DFT results

compound; space group; case; theory; calculated smallest valence-to-conduction band gap at the same k-point [eV]; lab value
ZrSn2S6; C2/m; -; r²SCAN+D3(BJ); 1.372; -
ε-GaTe; P-6m2; -; rev-vdW-DF2; 0.391; GaTe (P63/mmc): smallest direct gap = 1.45 eV (film, optical transmission)
SnZnSSe; R3m; two-dimensional crystal, 2 layers; HSE06@PBE; 2.103; -
silicon carbide (SiC); P-6m2; two-dimensional crystal, 1 layer; LDA; 2.511; bulk SiC (cubic, F-43m): smallest direct gap = 6.0 eV (300 K)
B1 barium selenide(001); -; 6.6 Å film; GLLB-SC; 4.264; bulk BaSe (NaCl type, Fm-3m): smallest direct gap = 3.66 eV (single crystal, 2 K, direct gap at X point)
WMoO6; Pmn21; sheet, 2 layers; PBE; 2.199; -
CaHfNP(11-20); R3m; 7.0 Å film; LDA; 0.982; -
ordered Mg0.5Cd0.25Zn0.25O(11-20); P3m1; 8.3 Å film; PBE+D3; 1.607; -
zirconium diiodide (ZrI2); Pmn21; two-dimensional crystal, 1 layer; HSE06@PBE; 0.891; bulk ZrI2 (β (WTe2 type), Pmn21): band gap = 0.1 eV (approximate, electrical)
antifluorite magnesium germanide(111); -; 7.4 Å film; HSE06@PBE; 1.231; bulk Mg2Ge (fluorite, Fm-3m): smallest direct gap = 1.6 eV (Γ15 to Γ1 transition, from optical spectra)
Sn2Ge6S3Se5; Pm; sheet, 1 layer; HSE06@PBE; 1.691; -
ordered Mg0.6Cd0.4O(010); Immm; 6.7 Å film; PBE; 1.733; -